| crystal | space group | case | method | remark | result | expt. |
|---|---|---|---|---|---|---|
| Ir$_{2}$LiTm | #225 | - | DFT (PBE) | - | density ρ 14.31 g cm⁻³; decomposition energy ΔE$_{d}$ (compound minus competing phases) 261 meV/atom; D(E$_{F}$) 0.40 per eV per atom | - |
| Nb$_{2}$SnTa | #40 | - | DFT (PBE) | - | shear modulus G 31 GPa; Young modulus 88 GPa | - |
| O$_{9}$Sm$_{4}$Sr$_{3}$ | #12 | - | DFT (r2SCAN) | 4f moments left out | magnetic moment per atom 0.00 μB/atom | - |
| CaMgNi4 | F-43m | - | DFT (r2SCAN) | - | magnetic moment per atom 0.23 μB/atom | - |
| CdCoS₂ | #156 | - | DFT (r2SCAN) | - | energy gain of the lowest magnetic state found (collinear or noncollinear) over the trial's own order 7.0 meV per magnetic atom; noncollinear stabilization energy with the crystal structure held fixed 3.6 meV per magnetic atom; spin-spin angle θ$_{ij}$ of the nearest noncollinear pair 120 °; stabilisation energy of non-collinear magnetic order with respect to the lowest-energy collinear order 2.8 meV per magnetic atom; energy gain of noncoplanar order over the lowest coplanar or collinear state 0.0 meV per magnetic atom; E$_{FM}$ − E$_{min}$ (minimum over collinear and non-collinear orders) 84 meV per magnetic atom | - |
| WI2Cl2 | C2/m | - | r2SCAN+U+rVV10 | - | formation energy from the elements -0.55 eV per atom | - |
| Br$_{3}$RbV | #194 | - | DFT (PBE) | - | maximum on-site magnetic moment 2.38 μ_B; magnetisation μ$_{0M}$ 0.00 T; lowest energy among non-FM spin configurations, referenced to FM -155 meV per magnetic atom | ordered moment 1.53 μB (for V, neutron diffraction) |
| B$_{2}$O$_{3}$ (boric oxide) | #193 | without spin polarization | r2SCAN+rVV10 | - | computed E$_{g}$^dir 7.25 eV | - |
| K2Cr4O13 | C2 | no spin | DFT (r2SCAN) | - | formation energy from the elements -1.85 eV per atom | - |
| NaOH (caustic soda) | #40 | - | r2SCAN+rVV10 | - | volume 9.3 Å3/atom | NaOH (P21/m): volume 10.98 Å³/atom (diffraction) |
| anticotunnite lithia | - | - | DFT (r2SCAN) | - | shear modulus G 50.4 GPa; Young modulus 125 GPa | Li2O (Fm-3m): Young's modulus 140 GPa (ceramic) |
| AgReO$_{4}$ (silver(I) perrhenate) | #141 | - | DD-r2SCANH with spin-orbit coupling | - | computed energy band gap 5.40 eV | - |
| B$_{4}$SnTi$_{3}$ | #47 | - | DFT (r2SCAN) | - | volume 11.6 Å3/atom | - |
| BiZnO2I | P4mm | - | hybrid DFT (HSE06) | - | computed energy band gap 2.81 eV | - |
| (NS2F2)(AsF6) | P21/m | - | r2SCAN+D4 | - | volume 15.2 Å3/atom | - |
| CrKO$_{6}$V | #2 | - | DFT (PBEsol) | - | formation energy from the elements -2.06 eV per atom | - |
| Bi3Sb2Te4I | R3m | - | r2SCAN+D4 | - | volume 35.6 Å3/atom | - |
| NaNO$_{3}$ (nitrate of soda) | #63 | - | hybrid DFT (HSE06) | - | computed energy band gap 5.07 eV | - |
| AsCsSn | #12 | - | the RPA on formation and cohesion (on PBEsol's orbitals) | from white Sn | RPA-calculated E$_{form}$ -0.48 eV per atom | - |
| AlKO$_{4}$Si | #82 | - | diffusion Monte Carlo on cohesion (with LDA's fixed nodes) | - | cohesive energy E$_{coh}$ from diffusion quantum Monte Carlo 5.92 eV per atom | - |
| GeMnNi$_{2}$ | #51 | - | DFT (r2SCAN) | - | maximum on-site magnetic moment 3.65 μ_B; magnetisation μ$_{0M}$ 1.13 T; spin polarization ratio at the Fermi energy (absolute value) 10 %; lowest energy among non-FM spin configurations, referenced to FM 78 meV per magnetic atom | - |
| Mo$_{2}$O$_{5}$ (molybdenum(V) oxide) | #2 | - | hybrid DFT (HSE06) | - | computed energy band gap 1.66 eV | - |
| Ca$_{2}$LiOs$_{3}$ | #194 | - | DFT (r2SCAN) | - | formation energy from the elements 0.02 eV per atom | - |
| Mg$_{2}$PtRu$_{3}$Ta$_{2}$ | #224 | - | DFT (PBE) | - | magnetic moment per atom 0.00 μB/atom | - |